{"compound": "Sr3ZnIn2", "space_group": "P4/mmm", "method": "DFT (r2SCAN)", "DOS near EF (about ±0.2 eV) [states/eV per atom]": 0.589, "ħω_p (directional average) [eV]": 5.015, "bare in-plane plasma frequency ωp,ab [eV]": 5.048, "c-axis Drude plasma frequency [eV]": 4.948, "direction-averaged resistivity scaling figure of merit (ρ0λ) [10⁻¹⁶ Ω m²]": 14.46, "basal-plane ρλ [10⁻¹⁶ Ω m²]": 15.11}
{"compound": "SrSn5Te6", "space_group": "C2/m", "method": "hybrid DFT (HSE06)", "cell length a [Å]": 7.880, "unit cell dimension b [Å]": 13.64, "lattice constant c [Å]": 7.872, "mass density [g/cm³]": 6.023, "average nearest-neighbor distance [Å]": 3.172, "interaxial angle β in the conventional cell [deg]": 109.4}
{"compound": "Y2O2Te", "space_group": "I4/mmm", "system": "+1.6% biaxial strain in the (110) plane", "method": "WC", "calculated band gap [eV]": 1.00}
{"compound": "SmNi2P2", "space_group": "Fmmm", "system": "+2% biaxial strain in the (001) plane", "method": "DFT-PBEsol", "magnetic moment per atom [μ_B/atom]": 0.00}
{"compound": "PdCu4", "space_group": "I4/m", "experiment": "PdCu4 (P42/m): volume 12.44 Å³/atom (diffraction)", "method": "r²SCAN+rVV10", "volume [Å³/atom]": 12.0}
{"compound": "hexagonal Pd2Ge", "space_group": "P-62m", "system": "-3% biaxial strain in the (0001) plane", "method": "rev-vdW-DF2", "volume [Å³/atom]": 15.0}
{"compound": "LuZrZnCd", "space_group": "I4/mmm", "method": "HSE12s", "remark": "without LO-TO splitting", "highest-frequency Γ mode without LO–TO splitting [cm-1]": 192}
{"compound": "TaNbMoP3", "space_group": "R3", "method": "DFT-PBEsol", "bulk modulus B [GPa]": 216}